{"formula": "RbSi2O4(OH)", "sg": "C2/m", "xc": "diffusion Monte Carlo on cohesion (with LDA's fixed nodes, against r²SCAN)", "DMC correction to the cohesive energy [eV/atom]": -0.02}
{"formula": "Ag1 Ga1 Mg1 Se3", "sg": "#8", "xc": "DD-r²SCANH with spin-orbit coupling", "bandgap difference (lowest direct − fundamental, DD-r2SCANH) [eV]": 0.05}
{"formula": "magnesiochromite (MgCr2O4)", "xc": "r2SCAN meta-GGA", "elastic bulk modulus [GPa]": 188, "shear modulus [GPa]": 75, "tensile modulus [GPa]": 198, "experimental value": "bulk modulus = 189.6 GPa (with its pressure derivative fixed at 4, by X-ray diffraction, on a single crystal)"}
{"formula": "(NH4)4(CO3)(HCO3)2·H2O", "sg": "#42", "xc": "r²SCAN+rVV10", "ΔH_f [eV/atom]": -0.92}